{"formula": "zinc-blende aluminum antimonide(110) slab", "case": "19.8 Å slab", "experimental value": "ionisation energy 5.22 eV ((110) face)", "xc": "HSE06@PBE", "E_vac − E_VBM [eV]": 5.1}
{"formula": "WMoS3Se", "sg": "Cm", "case": "sheet, 3 layers", "xc": "DFT-PBE", "remark": "doubtful", "E_vac − E_VBM [eV]": 5.5}
{"formula": "Cu3InO2(0001) slab", "sg": "R-3m, no. 166", "case": "13.0 Å slab", "xc": "PBE+U", "E_vac − E_VBM [eV]": 4.4}
{"formula": "diamond cubic silicon(001) slab", "sg": "Fd-3m, no. 227", "case": "9.5-Å-thick slab passivated with hydrogen", "xc": "WC", "E_vac − E_VBM [eV]": 5.0}
{"formula": "ZnMgBr4", "sg": "C2/m, no. 12", "case": "atomically thin sheet, 3L", "xc": "HSE06@PBE", "E_vac − E_VBM [eV]": 7.9}
{"formula": "Ga2In3P3As2(010) slab", "sg": "Cm, no. 8", "case": "8.3 Å slab", "xc": "DFT-PBE", "E_vac − E_VBM [eV]": 5.1}
{"formula": "GeSe2", "sg": "Fdd2", "case": "(010) surface, 9.7 Å film", "xc": "PBE+D3", "E_vac − E_VBM [eV]": 5.8}
{"formula": "titanium orthosilicate(100) slab", "sg": "Cmmm, no. 65", "case": "6.3 Å slab", "xc": "DFT (LDA)", "E_vac − E_VBM [eV]": 8.1}
{"formula": "ScYN2(110) slab", "sg": "P4/mmm, no. 123", "case": "16.6 Å slab", "xc": "DFT-PBE", "E_vac − E_VBM [eV]": 3.2}
{"formula": "InScNP", "sg": "R3m", "case": "(11-20) surface, 3.8 Å film", "xc": "DFT-PBEsol", "E_vac − E_VBM [eV]": 5.3}
{"formula": "antifluorite Li2S", "sg": "Fm-3m", "case": "(110) surface, 6.1 Å film", "xc": "WC", "E_vac − E_VBM [eV]": 5.4}
{"formula": "4H-silicon carbide(10-10) slab", "case": "10.7-Å-thick slab passivated with hydrogen", "xc": "DFT-PBEsol", "E_vac − E_VBM [eV]": 5.0}
{"formula": "α-germanium selenide", "sg": "Pnma, no. 62", "case": "atomically thin sheet, 3L", "experimental value": "GeSe (orthorhombic (GeS-type, Pnma)): ionisation energy 5.47 eV (photoemission)", "xc": "PBE0@PBE", "E_vac − E_VBM [eV]": 5.1}
{"formula": "alpha-GeTe", "sg": "R3m", "case": "(11-20) surface, 10.6 Å film", "xc": "MS2", "E_vac − E_VBM [eV]": 5.0}
{"formula": "stishovite (silica)", "sg": "P42/mnm, no. 136", "case": "(100) surface plane, 4.2 Å slab", "experimental value": "SiO2 (amorphous): ionisation energy 9.4 eV", "xc": "HSE06@PBE", "E_vac − E_VBM [eV]": 10.3}
{"formula": "HgCdS2", "case": "film, in (11-20) orientation,, slab thickness ca. 8 Å, Miller indices {110} in the underlying cubic lattice, Te substitution at the outermost S positions", "xc": "DFT (LDA)", "E_vac − E_VBM [eV]": 5.0}
{"formula": "CrSiS3", "case": "atomically thin sheet", "xc": "WC", "remark": "not the ground state", "E_vac − E_VBM [eV]": 5.9}
{"formula": "zinc-blende cadmium selenide(110) slab", "sg": "F-43m, no. 216", "case": "13.2 Å slab", "experimental value": "CdSe (phase not stated): ionisation energy 6.62 eV (single crystal, (110) face, 1x1 surface)", "xc": "revPBE", "E_vac − E_VBM [eV]": 5.6}
{"formula": "Sc2YN3(001) slab", "sg": "Immm, no. 71", "case": "9.8 Å slab", "xc": "HSEsol", "E_vac − E_VBM [eV]": 4.2}
{"formula": "BP", "sg": "P-6m2", "case": "sheet, 1 layer", "xc": "DFT (LDA)", "E_vac − E_VBM [eV]": 5.3}
{"formula": "anticotunnite sodium sulphide(001) slab", "case": "12.5 Å slab", "xc": "DFT-PBE", "E_vac − E_VBM [eV]": 3.9}
{"formula": "Cd2SrAs2(0001) slab", "sg": "P-3m1, no. 164", "case": "7.3 Å slab", "xc": "revTPSS", "E_vac − E_VBM [eV]": 4.1}
{"formula": "HfO2", "sg": "P42/nmc", "case": "(100) surface, 3.6 Å film", "xc": "HSE06@PBE", "E_vac − E_VBM [eV]": 7.3}
{"formula": "indium arsenide(001) slab", "sg": "Pa-3, no. 205", "case": "11.1 Å slab", "experimental value": "InAs (F-43m): ionisation energy 5.3 eV (photoemission threshold)", "xc": "r²SCAN+D4", "E_vac − E_VBM [eV]": 5.0}